We ran r²SCAN on Rh4TmB4 (space group P4_2/nmc) and found that its volume is 11.5 Å³ per atom.
We ran HSE on SnHfO3 (space group R-3) and found that its volume is 19.2 Å³ per atom.
We ran r²SCAN on CaAl (space group Cmcm) and found that its volume is 27.5 Å³ per atom.
When NaLaHgSe3 (space group R3m) is calculated with r2SCAN+rVV10, the volume is 28.5 Å³ per atom.
We ran r2SCAN+rVV10 on Sn8In (space group Ima2) (without spin polarization) and found that its volume is 37.8 Å³ per atom.
We ran GGA-PBE on Co2FeNb (space group P4/mmm) and found that its volume is 12.2 Å³ per atom.
We ran r²SCAN on Tl2ZnBr4 (space group P21) and found that its volume is 33.7 Å³ per atom.
When CaBr2 (space group P-3m1) is calculated with r2SCAN+rVV10, the volume is 32.2 Å³ per atom. Experimentally, CaBr2 (Pnnm) has a volume of 32.74 Å³/atom (diffraction).
We ran r2SCAN+D4 on Ga2ScAsO6 (space group P-3) and found that its volume is 11.9 Å³ per atom.
We ran r²SCAN on LiScO2 (space group Fd-3m) and found that its volume is 10.2 Å³ per atom.
We ran r2SCAN+rVV10 on lithium aluminum iodide (space group I-4) and found that its volume is 38.3 Å³ per atom.
We ran r²SCAN on Pd2YNaAs2 (space group P6_3/mmc) and found that its volume is 20.6 Å³ per atom.
We ran vdW-DF3-opt2 on Li4Na2S3 (space group I4/mmm) and found that its volume is 16.5 Å³ per atom.
We ran r2SCAN+rVV10 on BiCs2Se6 (space group R-3) and found that its volume is 32.5 Å³ per atom.
When NbH3As2O9 (space group Cc) is calculated with r²SCAN, the volume is 11.7 Å³ per atom.
We ran r²SCAN on Ca2Cu2P2H (space group P-6m2) and found that its volume is 15.9 Å³ per atom.
We ran GGA-PBEsol on RuScSb (space group F-43m) and found that its volume is 20.3 Å³ per atom.
We ran r2SCAN+rVV10 on Bi2AgY (space group P4/nmm) and found that its volume is 25.9 Å³ per atom.
When MgPb2F6 (space group Aea2) is calculated with r²SCAN, the volume is 13.8 Å³ per atom.
When Na2O2 (space group P63/mmc) is calculated with r2SCAN+rVV10, the volume is 12.0 Å³ per atom. As measured, Na2O2 (P-62m) has a volume of 12.40 Å³/atom (diffraction).
We ran r2SCAN+rVV10 on GaSrH5 (space group Pnma) and found that its volume is 12.3 Å³ per atom.
When MgBCH (space group Pmn21) is calculated with r²SCAN, the volume is 9.4 Å³ per atom.
When zirconium chloride (space group Fdd2) is calculated with r2SCAN+D4, the volume is 26.2 Å³ per atom. As measured, ZrCl4 (P2/c) has a volume of 27.82 Å³/atom (diffraction).
We ran HSE06+D3 on 12R-plumbous iodide (space group R-3m) and found that its volume is 40.4 Å³ per atom. Measurements on PbI2 (R-3m) find a volume of 41.84 Å³/atom (diffraction).